DFT results

Q: What does mBJ give for InSc2N3 (space group Immm) (on the lattice of YSc2N3)?
A: The calculated bandgap is 2.04 eV.

Task: estimate the LAK result for tetragonal CaNbO₂S (space group P4/mmm).
Answer: calculated bandgap 0.00 eV

Task: estimate the HSE06@PBE result for monoclinic As₂Ga₃P (space group Cm) (uniaxial strain ε = -2% along [010]).
Answer: calculated bandgap 1.31 eV

Q: What does optB88-vdW give for trigonal Bi₂SeTe (space group P3m1) (remark: doubtful: the gap is so narrow that the bands may be crossed or inverted)?
A: The calculated bandgap is 0.03 eV.

Q: What does PBE0 give for HfPtSi (space group F-43m)?
A: The calculated bandgap is 2.47 eV.

Q: What does HSEsol give for orthorhombic SiSn (space group Imm2)?
A: The calculated bandgap is 0.26 eV.

Task: estimate the LDA result for PtCu3Al6 (space group Pm) (-2% uniaxial strain along [001]).
Answer: calculated bandgap 0.00 eV

Q: What does HSE give for SnSi11 (space group Cm) (at 2 GPa) (remark: doubtful: the step to a band edge, which was taken from another method's bands, may not hold here)?
A: The calculated bandgap is 0.56 eV.

Measurements on Si0.5Ge0.5 (alloy, amorphous) find an optical gap of 1.45 eV (film, hydrogenated a-Si,Ge:H, about 50 at.% Ge, glow discharge, Tauc plot).
Q: What does HSE give for orthorhombic GeSi (space group Imm2)?
A: The calculated bandgap is 1.02 eV.

When AlN (2H, P63mc) is measured, the band gap is 6.2 eV (300 K).
Q: What does HSE03 give for B1 AlN?
A: The calculated bandgap is 5.72 eV.

Q: What does GGA-PBEsol give for orthorhombic N₃Ti₂Zr (space group Immm) (+0.5% isotropic strain within the (001) plane)?
A: The calculated bandgap is 0.00 eV.

In the lab, unstrained O5Ta2 (phase not stated) shows a band gap of 4.0 eV.
Task: estimate the HSE06@PBE result for orthorhombic O₅Ta₂ (space group Cmmm) (+1% biaxial strain in (001), no Poisson relaxation).
Answer: calculated bandgap 3.95 eV

When Al2GaN3 (alloy, P63mc) is measured, the band gap is 4.87 eV (film, optical transmittance and reflectance).
Task: estimate the HSE06@PBE result for monoclinic Al₂GaN₃ (space group Cm) (Cm ordering, 39% unlike pairs).
Answer: calculated bandgap 4.61 eV

Experiment gives GaP0.75As0.25 (alloy, F-43m) a band gap of 2.12 eV (300 K, indirect, single-crystal epitaxial film, optical measurement).
Task: estimate the r²SCAN result for monoclinic AsGa₄P₃ (space group Cm).
Answer: calculated bandgap 1.77 eV

When MnSe (NaCl type, Fm-3m) is measured, the band gap is 2.5 eV.
Task: estimate the WC result for hexagonal MnSe (space group P6₃/mmc).
Answer: calculated bandgap 0.00 eV

Measurements on GeS0.25Se0.75 (alloy, Pnma) find a band gap of 1.27 eV (nanostructure, diffuse reflectance).
Task: estimate the GW (G0W0 from PBE) result for Ge4SSe3 (space group Pm) (-0.5% biaxial strain in the (001) plane).
Answer: calculated bandgap 0.94 eV

Q: What does rVV10 give for orthorhombic BInN₄Sc₂ (space group Cmmm)?
A: The calculated bandgap is 0.00 eV.

Q: What does GGA-PBEsol give for trigonal CNRuTa (space group P3m1)?
A: The calculated bandgap is 0.00 eV.

Task: estimate the HSEsol result for HfZrTi2O8 (space group P-4m2).
Answer: calculated bandgap 3.67 eV

Task: estimate the RPBE result for monoclinic Cd₂MgO₄Zn (space group Pm) (applied [100]–[010] shear of +1.8%).
Answer: calculated bandgap 0.73 eV

Q: What does HSE06@PBE give for rhombohedral In₈SSe₆Te (space group R3m) (-3% biaxial strain in (0001), no Poisson relaxation)?
A: The calculated bandgap is 1.36 eV.

Task: estimate the GGA-PBEsol result for tetragonal Fe₃Ni₄Pt (space group P4/mmm) (uniaxial ε_[001] = +1%, ε_⊥ = 0).
Answer: calculated bandgap 0.00 eV

Experiment gives Se (P3121) a band gap of 1.8 eV (0 K).
Q: What does GW (G0W0 from PBE) give for trigonal Se (space group P3₁21)?
A: The calculated bandgap is 1.71 eV.

Task: estimate the GW (G0W0 from PBE) result for TiSiO4 (space group Cmmm) (on the lattice of SnSiO4).
Answer: calculated bandgap 2.63 eV

Q: What does PW91 give for orthorhombic AgAu₇ (space group Pmmm) (uniaxial strain ε = +0.75% along [001])?
A: The calculated bandgap is 0.00 eV.

Q: What does GW (G0W0 from PBE) give for trigonal AlLiO₂ (space group P3m1)?
A: The calculated bandgap is 4.32 eV.

Task: estimate the GGA-PBEsol result for monoclinic Al₂GaInP₄ (space group Cm).
Answer: calculated bandgap 1.28 eV

Q: What does HSE06@PBE give for cubic Cd₃F₈Sr (space group Pm3̄m) (at 4 GPa)?
A: The calculated bandgap is 5.71 eV.

Task: estimate the PBE+D3(BJ) result for In5Ga3Se6S2 (space group P3m1) (+1.6% uniaxial strain along [0001], other dimensions held).
Answer: calculated bandgap 0.61 eV

Task: estimate the GGA-PBE result for orthorhombic AsBa₂BiZn (space group Ima2) (uniaxial strain ε = +1.6% along [100]).
Answer: calculated bandgap 0.38 eV

Q: What does GGA-PBE give for cubic Al₄GdY (space group F4̄3m)?
A: The calculated bandgap is 0.00 eV.

When unstrained CdPSe3 (rhombohedral, R-3) is measured, the band gap is 2.28 eV.
Q: What does HSE06@PBE give for rhombohedral CdPSe₃ (space group R3̄) (-1% isotropic strain within the (0001) plane)?
A: The calculated bandgap is 2.15 eV.